DFT results

hexagonal ZrCoSn (P-62m) by r2SCAN -> atomic volume 17.6 Å^3/atom; vs measured: volume 17.48 Å³/atom (diffraction)
orthorhombic NaLuTi2O6 (Pmn2_1) by r2SCAN -> atomic volume 10.8 Å^3/atom
monoclinic Nb3NiSi3 (C2/m) by r2SCAN -> atomic volume 14.5 Å^3/atom
monoclinic FePSe (P2_1/c) by r2SCAN -> atomic volume 14.5 Å^3/atom
cubic ordered Hg0.25Cd0.75Se (P-43m) by r2SCAN+rVV10 -> atomic volume 28.6 Å^3/atom
Sr4Zn (I4/mmm) by r2SCAN -> atomic volume 44.7 Å^3/atom
monoclinic Ba2AgAu2 (C2/m) by r2SCAN -> atomic volume 31.1 Å^3/atom
cubic Ti4Os3Be (Im-3m) by r2SCAN -> atomic volume 14.3 Å^3/atom